{"formula": "Co₄GeMn₃", "sg": "R3̄m, rhombohedral", "xc": "r2SCAN", "volume [Å³ per atom]": 11.5}
{"formula": "ErCoGe2", "sg": "Cmcm", "xc": "r2SCAN", "volume [Å³ per atom]": 17.1}
{"formula": "lead metaantimonate", "sg": "Pnma, orthorhombic", "case": "NM calculation", "xc": "r2SCAN", "volume [Å³ per atom]": 13.3, "lab value": "PbSb2O6 (P-31m): volume = 14.49 Å³/atom (diffraction)"}
{"formula": "F₅Li₂Sb", "sg": "Cm, monoclinic", "xc": "r2SCAN", "volume [Å³ per atom]": 13.8}
{"formula": "Mg₁₅P₃₂PbSn₁₆", "sg": "I4̄, tetragonal", "xc": "r2SCANh", "volume [Å³ per atom]": 25.2}
{"formula": "AgCd2GaS4", "sg": "I-42m", "xc": "HSE06", "volume [Å³ per atom]": 23.6, "lab value": "AgCd2GaS4 (Pmn21): volume = 23.30 Å³/atom (293 K, diffraction)"}
{"formula": "Ba₇Mo₄O₁₉", "sg": "C2/m, monoclinic", "xc": "r2SCAN", "volume [Å³ per atom]": 14.8}
{"formula": "TcU₂", "sg": "Cmmm, orthorhombic", "case": "NM calculation", "xc": "r2SCAN+rVV10", "volume [Å³ per atom]": 18.2}
{"formula": "Al₃Cr₄LuMg₄S₁₆", "sg": "P2/m, monoclinic", "xc": "r2SCAN", "volume [Å³ per atom]": 19.4}
{"formula": "Ag2MoBr6", "sg": "R-3", "xc": "r2SCAN+rVV10", "volume [Å³ per atom]": 27.0}
{"formula": "Ag16Cd8PdSi7O32", "sg": "P1", "xc": "r2SCAN", "volume [Å³ per atom]": 13.4}
{"formula": "orthorhombic lanthanum vanadite", "xc": "r2SCAN+U+rVV10", "volume [Å³ per atom]": 12.0, "lab value": "volume = 12.08 Å³/atom (diffraction)"}
{"formula": "CaLu₂O₄", "sg": "Pnma, orthorhombic", "xc": "r2SCAN", "volume [Å³ per atom]": 13.1, "lab value": "volume = 13.29 Å³/atom (diffraction)"}
{"formula": "ThAu2In", "sg": "Fm-3m", "xc": "r2SCAN+rVV10", "volume [Å³ per atom]": 22.4, "lab value": "volume = 22.09 Å³/atom (diffraction)"}
{"formula": "CoFe₅", "sg": "Cmmm, orthorhombic", "xc": "r2SCAN", "volume [Å³ per atom]": 11.5}
{"formula": "F₈OSb₂", "sg": "C2/c, monoclinic", "xc": "r2SCAN+rVV10", "volume [Å³ per atom]": 12.9}
{"formula": "TlHo3Te2", "sg": "Immm", "xc": "r2SCAN+rVV10", "volume [Å³ per atom]": 28.5}
{"formula": "ThOSe", "sg": "P4/nmm", "xc": "r2SCAN", "volume [Å³ per atom]": 19.2, "lab value": "volume = 19.10 Å³/atom (diffraction)"}
{"formula": "GeO₈Se₈Zr₇", "sg": "R3, rhombohedral", "xc": "r2SCANh", "volume [Å³ per atom]": 16.9}
{"formula": "Y3Ag4Zn4", "sg": "Immm", "xc": "r2SCAN", "volume [Å³ per atom]": 20.2}
{"formula": "BaCa₇O₂₄Ti₈", "sg": "I4̄m2, tetragonal", "xc": "HSE06", "volume [Å³ per atom]": 11.3}
{"formula": "B₄Fe₂Mn", "sg": "Immm, orthorhombic", "xc": "r2SCAN", "volume [Å³ per atom]": 7.9}
{"formula": "F₄₈Ge₇RhSn₈", "sg": "Fmmm, orthorhombic", "xc": "r2SCAN0", "volume [Å³ per atom]": 18.0}
{"formula": "Ge₄Mn₃RuY₂", "sg": "P4̄m2, tetragonal", "xc": "r2SCAN", "volume [Å³ per atom]": 17.7}
{"formula": "Ag3In2(PO4)3", "sg": "C2/c", "xc": "r2SCAN+rVV10", "volume [Å³ per atom]": 12.1}
{"formula": "MnCo2In8", "sg": "Cmmm", "xc": "r2SCAN", "volume [Å³ per atom]": 21.9}
{"formula": "RbAgZrS3", "sg": "P21/m", "xc": "r2SCAN", "volume [Å³ per atom]": 24.9}
{"formula": "Hf₂NbTl", "sg": "P4/mmm, tetragonal", "xc": "r2SCAN", "volume [Å³ per atom]": 21.1}
{"formula": "BiLa₃O₆", "sg": "Ia3̄, cubic", "xc": "r2SCAN", "volume [Å³ per atom]": 18.1}
{"formula": "Th(NO₃)₂(OH)₂·2H₂O", "sg": "C2/c, monoclinic", "xc": "HSE06", "volume [Å³ per atom]": 10.1, "lab value": "volume = 9.71 Å³/atom (110 K, diffraction)"}
{"formula": "BiSn₂Sr₅", "sg": "I4/mcm, tetragonal", "xc": "r2SCAN", "volume [Å³ per atom]": 37.7}
{"formula": "La₇O₄₈Sb₈Ti₈V", "sg": "P312, trigonal", "xc": "r2SCANh", "volume [Å³ per atom]": 13.0}